TaSiC2 [P3m1], +1% biaxial strain in the (10-10) plane; DFT (r2SCAN); density of states within about 0.4 eV of the Fermi level 0.296 states/eV per atom
Mo3ReSe8 [Pmm2], on the lattice of Mo3ReS8; r2SCAN+rVV10; mean distance to the nearest neighbour 2.490 Å; mean distance from the Se site to its 3 nearest neighbours 2.498 Å
NbTaO4 [Pmn21]; r2SCAN+rVV10; calculated band gap 0.00 eV
Mg2YCAs [P4mm]; DFT (PBEsol) (remark: doubtful: it relaxed to a cell whose proportions differ from the given one's by over 8%); elastic constant C33 92.09 GPa; elastic constant C44 62.43 GPa; Poisson's ratio (Hill average) 0.201; longitudinal speed of sound in a polycrystal 6.175 km/s; transverse speed of sound in a polycrystal 3.780 km/s; elastic Debye temperature 474.3 K
MgCuPCl [Pmm2], +1.5% uniaxial strain along [100]; SevenNet-0 (machine-learned potential); volume 21.3 Å³ per atom
B2NP [P-6m2]; DFT-LDA; lowest optical phonon at the zone centre (negative if imaginary) -239.3 cm⁻¹
TiSiO4 [F-43m]; GW (G₀W₀@PBE); calculated band gap 7.08 eV
ZrTiV2O8 [Imm2]; DFT-LDA; formation energy -3.08 eV per atom
Pt2Ni2GeSi3 [Pm]; PET-OMat-S (machine-learned potential) (remark: without LO-TO splitting); highest zone-center phonon 373 cm⁻¹
rock salt InN [Fm-3m]; DFT-LDA (remark: without LO-TO splitting); highest zone-center phonon 278 cm⁻¹; vs measured: InN (F-43m): highest zone-centre phonon 457 cm⁻¹ (film, Raman scattering)
H2CoSeO5 [C2/c]; DFT (PBE); volume 11.2 Å³ per atom
zinc blende InP; PET-MAD-S 1.6+D3(BJ) (machine-learned potential) (remark: without LO-TO splitting); highest zone-center phonon 297 cm⁻¹; vs measured: highest zone-centre phonon 302 cm⁻¹ (zinc blende, confocal micro-Raman)
B1 CaO; DFT (PBEsol); Poisson's ratio (Hill average) 0.219; longitudinal speed of sound in a polycrystal 8.055 km/s; transverse speed of sound in a polycrystal 4.833 km/s; elastic Debye temperature 667.8 K; vs measured: Poisson's ratio 0.218 (rock salt, 298 K, Hill average of single-crystal constants, pulse ultrasonics), longitudinal speed of sound 8.211 km/s (rock salt, 298 K, Hill average of single-crystal constants, pulse ultrasonics), transverse speed of sound 4.93 km/s (rock salt, polycrystal), Debye temperature 674.4 K (rock salt, single crystal, 298 K, from elastic constants, Hill average from single-crystal constants)
FePd2Pt [Fmmm], spins ferromagnetic; DFT (r2SCAN); calculated band gap 0.00 eV
Ta8Nb2C5 [C2/m], +3% uniaxial strain along [100]; DFT (PBEsol); volume 13.9 Å³ per atom
fct CoPt; EAM (force field); shear modulus (Hill average) 66.73 GPa; Young's modulus (Hill average) 183.0 GPa; elastic constant C11 346.4 GPa; elastic constant C12 165.9 GPa; elastic constant C13 212.0 GPa; elastic constant C33 261.9 GPa; vs measured: CoPt (phase not stated): Young's modulus 196.13 GPa (tempered after quenching, partly ordered)
TaVW2 [Pmmm]; PET-MAD-S 1.6 (machine-learned potential); lowest optical phonon at the zone centre (negative if imaginary) 134.7 cm⁻¹
TiRuO4 [P2_1/c]; DFT (PBEsol); formation energy -1.93 eV per atom
HfNCl [R-3m], +0.8% biaxial strain in the (0001) plane; PBE+D3(BJ); static dielectric constant 11.1
WC-type TaN, +2.4% biaxial strain in the (0001) plane, other dimensions held; DFT (PBEsol); mean distance to the nearest neighbour 2.247 Å; shortest distance from Ta to its first shell of neighbours 2.247 Å; longest distance from Ta to its first shell of neighbours 2.247 Å
CdZnO2 [P3m1], -1% biaxial strain in the (0001) plane; SevenNet-0 (machine-learned potential); energy relative to the unstrained cell 1.306 meV/atom; mean in-plane stress, positive in tension -1.446 GPa
Cu3Zn2Al5 [Cm], +2.4% uniaxial strain along [001]; DFT (PBEsol); volume 14.6 Å³ per atom
cuprite Cu2O, +3% uniaxial strain along [111]; DFT (PBEsol); volume 12.8 Å³ per atom; vs measured: unstrained Cu2O (Pn-3m): volume 12.97 Å³/atom (diffraction)
Co2NiSi6 [I4/mmm]; DFT (r2SCAN); lattice constant a 3.765 Å; lattice constant c 15.98 Å; density 5.059 g/cm³; mean distance to the nearest neighbour 2.293 Å